DFT results

Sc₃HfN₄ (No. 221) by r2SCAN, from the optical spectrum → plasma energy of the free electrons 5.09 eV
Li2CoFeO4 (R-3m) by r2SCAN+U → bulk modulus 147 GPa
Sr2Pb (Pnma) by HSE06 with spin-orbit coupling → inversion energy by HSE06 (negative if inverted) 0.06 eV, band gap by HSE06 with spin-orbit coupling 0.06 eV, topological band gap by HSE06 0.00 eV
YZnSi (No. 194), (10-12) facet by r2SCAN meta-GGA → work function 3.89 eV
NiPtS2Cl2 (P2/m) by r2SCAN+rVV10 → free path beyond which half of the heat is carried at 300 K by the Boltzmann equation in r2SCAN 65.5 nm, share of the heat-carrying phonons' scattering that is by four-phonon collisions at 300 K by the Boltzmann equation in r2SCAN 7.1 %
AgScSe₂ (No. 160), temperature: 300, bands: hse06, carriers: holes, doping: 19 by phonons at Γ and the response to a field (r2SCAN) → static permittivity, as AMSET was given it 17.1, polar phonon's effective energy 30 meV
Mn₂FeCo₃AlSi (No. 25) by r2SCAN meta-GGA → largest atomic moment 3.19 μB, magnetisation 1.03 T, size of the spin polarisation at Fermi level 100 %
CuGaSnTe4 (I-4), temperature: 600, bands: hse06, carriers: electrons, doping: 19 by r2SCAN's bands fitted to HSE06's (with spin-orbit coupling) → band gap of the bands used, in HSE06 with spin-orbit coupling 0.74 eV
AgHg₂GaSCl₃ (No. 2) by HSEsol → energy of formation -0.70 eV per atom
Sc₂B₂S (No. 187) by r2SCAN meta-GGA → computed band gap 0.00 eV
CaAl2O4 (P21/m) by HSE06 hybrid DFT → computed band gap 6.44 eV
PbSn3Se4 (Pm), temperature: 900, bands: hse06, carriers: electrons, doping: 19 by strained cells' stresses (r2SCAN+rVV10) → longitudinal modulus, as AMSET was given it 57 GPa
ordered In₀.₅Ga₀.₅Se (No. 186) by r2SCAN meta-GGA → computed Kane energy of the transition across the least direct gap 2.91 eV
Cs₂Co₃NbS₄ (No. 21), wavelength: 633, thickness: 10 by r2SCAN, for the best-conducting or the mean polarisation (remark: above a zero of ε1 at 0.39 eV that is too damped to count) → energy of the lowest plasmon for the best-conducting or the mean polarisation 13.63 eV
WRe3Ru2B9 (P63mc) by r2SCAN meta-GGA → density 11.98 g/cm³, energy above competing phases 44 meV/atom, cohesive energy 6.97 eV/atom, states at Fermi level 0.27 per eV per atom
WO₂(SeO₃) (No. 14) by HSE06 hybrid DFT → computed least direct gap 3.57 eV
hafnium oxysulfide (No. 198) by r2SCAN meta-GGA → bulk modulus 151 GPa
monoclinic indium vanadate (No. 12) by r2SCAN meta-GGA → computed least direct gap 3.46 eV
Y₅Bi₂O₆F₉ (No. 7) by r2SCAN meta-GGA → density 6.24 g/cm³, energy above competing phases 23 meV/atom, cohesive energy 5.89 eV/atom
Mn₂Fe₃Rh₃ (No. 115) by r2SCAN meta-GGA → density 9.05 g/cm³, energy above competing phases 75 meV/atom, cohesive energy 4.82 eV/atom, states at Fermi level 0.66 per eV per atom
SrZnGaSi₅As₂ (No. 156) by HSE06 hybrid DFT → computed band gap 0.00 eV
Sc₂Si₄O₁₁ (No. 2) by r2SCAN meta-GGA → computed band gap 5.14 eV
Bi₅V₃O₁₅ (No. 1) by r2SCAN+U → bulk modulus 58 GPa
lithium peroxide (No. 12), element: O by r2SCAN, harmonic → lowest optical phonon at Γ (negative if imaginary) by r2SCAN 248 cm⁻¹, highest phonon at Γ without the LO shift by r2SCAN 566 cm⁻¹, lowest phonon among the waves that double the cell (negative if imaginary) by r2SCAN 28 cm⁻¹, most imaginary phonon (negative, or 0 if there is none) by r2SCAN 0 cm⁻¹, top of the phonon spectrum by r2SCAN 607 cm⁻¹, mean phonon frequency by r2SCAN 357 cm⁻¹ [experiment: LiO (P63/mmc): highest zone-centre phonon 790 cm⁻¹ (powder, Raman)]
schiavinatoite (NbBO₄), temperature: 300 by r2SCAN meta-GGA → lattice thermal conductivity in its best direction at 300 K by the Boltzmann equation in r2SCAN 46.25 W/(m K), mean lattice thermal conductivity with one isotope of each element at 300 K by the Boltzmann equation in r2SCAN 38.70 W/(m K), share of the heat-carrying phonons' scattering that is by four-phonon collisions at 300 K by the Boltzmann equation in r2SCAN 2.1 %, free path beyond which half of the heat is carried at 300 K by the Boltzmann equation in r2SCAN 109.1 nm, lattice thermal conductivity along a at 300 K by the Boltzmann equation in r2SCAN 34.66 W/(m K), lattice thermal conductivity along b at 300 K by the Boltzmann equation in r2SCAN 34.66 W/(m K)
(SF3)(BF4) (I23) by r2SCAN+rVV10 → energy of formation -2.36 eV per atom [experiment: (SF3)(BF4) (phase not stated): formation enthalpy -2025 kJ/mol (298 K)]
CuBe (Pm-3m) by revTPSS → energy of formation -0.12 eV per atom
oxygen monofluoride (No. 5) by HSE06 hybrid DFT → computed least direct gap 4.49 eV
BaMgI₄ (No. 62) by r2SCAN+rVV10 → energy of formation -1.57 eV per atom
Mg₁₅NiO₁₆ (No. 166), temperature: 300 by Boltzmann equation in r2SCAN+U → mean width of the phonons, as a share of their frequency, at 300 K by the Boltzmann equation in r2SCAN+U 0.76 %
Rb₃O (No. 193) by optB86b-vdW → volume 49.3 Å³ per atom
ferrielectric CIPS, (001) facet by r2SCAN+rVV10 → surface energy 0.16 J/m²